formula  space group  case  method  remark  result  experiment
tetranickel nitride  P-43m, No. 215  biaxially strained by +1% in the (001) plane  DFT-PBE  -  DOS near E_F (about ±0.2 eV) 0.941 states/eV per atom; strain energy 0.100 meV/atom; mean biaxial stress (tension positive) 0.180 GPa  -
Cu2InAlSe4  I-4  +3% uniaxial strain along [100], other dimensions held  PET-OMat-S (machine-learned potential)  -  strain energy 5.021 meV/atom; uniaxial stress σ (positive in tension) 2.217 GPa  -
niobium disulfide  R-3m, No. 166  -  rev-vdW-DF2  -  cell volume per atom 19.7 Å³/atom  -
InAg3O2  Cmce, No. 64  biaxially strained by -1.5% in the (100) plane  DFT-PBEsol  -  lattice parameter a 6.488 Å; b-axis length 7.648 Å; c-axis length 8.977 Å; ρ_calc 7.014 g/cc; average nearest-neighbor distance 2.083 Å; distance from silver to the closest atom in its first coordination shell 2.040 Å  -
VSi  F-43m, No. 216  -  PET-OMat-S (machine-learned potential)  -  energy relative to the Cmmm phase 1303 meV/atom  -
HfPbGeSiO8  P2  -  MACE-MPA-0 (machine-learned potential)  without LO-TO splitting  highest phonon wavenumber at q = 0 (without LO–TO splitting) 712 1/cm  -
strontium lanthanum gallate  I4mm, No. 107  -  HSE06@PBE  -  calculated lowest direct band-gap energy E_dir 5.469 eV  -
ZrTiS4  P-3m1  -  MACE-MPA-0+D3(BJ) (machine-learned potential)  -  softest optical mode frequency at q = 0 (negative if unstable) 26.85 1/cm  -
TaW3  Ama2  -  PET-OMat-S (machine-learned potential)  -  cell volume per atom 16.9 Å³/atom  -
Pb6MgSe7  R-3m, No. 166  -  DFT (r2SCAN)  -  directional harmonic mean hole mass ⟨1/m_h*⟩⁻¹ 0.135 m0  -
gallium phosphide  P63/mmc, No. 194  -  PBE+D4  -  DOS near E_F (about ±0.2 eV) 0.358 states/eV per atom; E − E_ZB 389.1 meV/atom  -
KCoNb2O7  Pmc21, No. 26  -  PBE+U  -  cell volume per atom 13.6 Å³/atom  -
La2Ag4TlCd  P4/mmm, No. 123  -  vdW-DF-cx  -  DOS near E_F (about ±0.2 eV) 0.698 states/eV per atom  -
cubic hafnium oxide  -  pressure: 9 GPa  DFT (LDA)  -  conduction-band effective mass 0.77 m0  -
Pt3Ni3Si2  Pmmm, No. 47  -  PET-OMat-S (machine-learned potential)  -  softest optical mode frequency at q = 0 (negative if unstable) 35.82 1/cm  -
silver chromium disulfide  R3m, No. 160  +2% [0001] uniaxial strain, lateral dimensions fixed  PBE+U  -  maximum site-projected spin moment 3.137 μB  unstrained AgCrS2 (R3m): ordered moment 2.66 μB (for Cr, 1.5 K, neutron powder diffraction)
TaTi3Si3Ge  Pmm2, No. 25  biaxially strained by -1.2% in the (001) plane  DFT-PBEsol  -  cell volume per atom 14.7 Å³/atom  -
Zr2AgCuSi4  P-4m2, No. 115  ε_[110] = +0.5%, uniaxial  DFT-PBEsol  -  mean ε_trans -0.123 %  -
Pb4Mg4S7Se  Cm  -  PET-OMat-S (machine-learned potential)  without LO-TO splitting  highest phonon wavenumber at q = 0 (without LO–TO splitting) 333 1/cm  -
Sc2InN3  Immm, No. 71  -  DFT-PBEsol  doubtful  directional harmonic mean hole mass ⟨1/m_h*⟩⁻¹ 0.593 m0  -
low quartz (silica)  -  biaxially strained by +2% in the (0001) plane  DFT-PBEsol  -  lattice strain perpendicular to the (0001) planes -0.256 %  -
YGaN2  P3m1, No. 156  -  PET-OMAD-S (machine-learned potential)  -  polycrystalline shear modulus in the Voigt-Reuss-Hill approximation 35.14 GPa; VRH-averaged elastic modulus E 96.76 GPa; elastic tensor component C11 184.7 GPa; elastic tensor component C12 100.2 GPa; elastic tensor component C13 107.0 GPa; elastic tensor component C33 178.3 GPa  -
NaV3NbO9  Pmn21, No. 31  -  PBE+U  -  magnetization M 0.21 μB/atom  -
Zn5Ga  P-6m2, No. 187  -  WC  doubtful: the k-mesh, or the interpolation on it, may be too coarse  DOS near E_F (about ±0.2 eV) 0.231 states/eV per atom  -
MgMnGe  P4/nmm  -2.25% uniaxial strain along [001]  DFT-PBE  -  lattice parameter a 3.904 Å; c-axis length 6.365 Å; ρ_calc 5.199 g/cc; average nearest-neighbor distance 2.566 Å; distance from manganese to the closest atom in its first coordination shell 2.480 Å; longest Mn bond length in the first coordination shell 2.865 Å  unstrained MgMnGe (P4/nmm): a = 3.97, c = 6.552 Å (diffraction)
ferroelectric lithium tantalate  -  under biaxial strain of +2.4% in the (0001) plane, other dimensions fixed  DFT-PBE  -  average nearest-neighbor distance 1.981 Å; distance from lithium to the closest atom in its first coordination shell 2.175 Å; longest Li bond length in the first coordination shell 2.316 Å  -
TiHf2NbO8  Pmmm, No. 47  biaxially strained by +1.2% in the (100) plane  SCAN  -  magnetization M 0.03 μB/atom  -
Cs4BiTaF12  P-3m1, No. 164  ε_[1-100] = -1%, uniaxial  DFT-PBE  -  cell volume per atom 23.6 Å³/atom  -
ordered GeS0.5Se0.5  P21/m, No. 11  biaxially strained by +3.6% in the (001) plane  PW91  -  conduction-band effective mass 0.28 m0  -
CdI2-type MgI2  P-3m1  +2.4% biaxial strain in the (0001) plane, other dimensions held  CHGNet 0.3.0+D3(BJ) (machine-learned potential)  -  strain energy 4.696 meV/atom; mean biaxial stress (tension positive) 0.949 GPa  -
Sn3SSe2  P-3m1, No. 164  -  DFT-PBE  -  cell volume per atom 26.7 Å³/atom  -
La2HfN2Se2  P-6m2  -  DFT (r2SCAN)  -  calculated lowest direct band-gap energy E_dir 0.270 eV  -